Computed values

Formula, Space group, Theory, Remark, Result, observed
IrSi, "P213, cubic", r2SCAN, -, volume 13.2 Å³/atom, IrSi (Pnma): volume 13.99 Å³/atom (diffraction)
Nb2Ca2O7, "P-31m, trigonal", HSE06, -, theoretical least direct gap 6.16 eV, -
Hf2Se3, "Cc, monoclinic", "phonons alone in PBEsol, at 300 K", -, mean free path of electrons at 300 K 2.2 nm, -
(011)-oriented Tl3RbO5 surface, "Pnma, orthorhombic", r2SCAN, may be polar, surface energy 0.74 J/m2, -
FeV3, "Pm-3n, cubic", r2SCAN, -, density 6.94 g/cm³; energy above competing phases 13 meV/atom; cohesive energy 4.74 eV/atom; states at Fermi level 0.89 per eV per atom, -
D023 MnPd3, I4/mmm, r2SCAN, -, shear modulus 55 GPa; Young's modulus 149 GPa, -
BaInAs, Pnma, "r2SCAN+rVV10, with independent particles", -, film's extinction coefficient k at 193 nm 1.86; film's refractive index n at 193 nm 1.11, -
CdCN2, R-3m, optB86b-vdW, -, density 4.78 g/cm³; energy above competing phases 62 meV/atom, -
GaCu2BS4, "I-4, tetragonal", "AMSET without the carriers' screening of phonons (r2SCAN's bands fitted to HSE06's, with spin-orbit coupling)", -, mobility of electrons at 600 K by AMSET 54 cm²/(V s); peak power factor with electrons at 600 K by AMSET 24.0 μW/(cm K²); Seebeck coefficient with 10¹⁹ electrons per cm³ at 600 K by AMSET -358 μV/K; peak figure of merit with electrons at 600 K for an assumed lattice 0.69; mobility of electrons at 600 K by AMSET along the second-best axis 63 cm²/(V s); rate at which polar phonons scatter electrons in the pure crystal at 600 K 55.5 per ps, -
Nd2GeBr2, P-3m1, G0W0 from r2SCAN, 4f levels left out, "theoretical least direct gap by G0W0, before the exciton 0.87 eV", -
(10-1)-oriented In3LaS6 surface, "P21/m, monoclinic", r2SCAN+rVV10, -, ionization energy 6.20 eV, -
GeAs2Se4, R-3m, vdW-DF-cx, -, net magnetic moment 0.00 μB/atom, -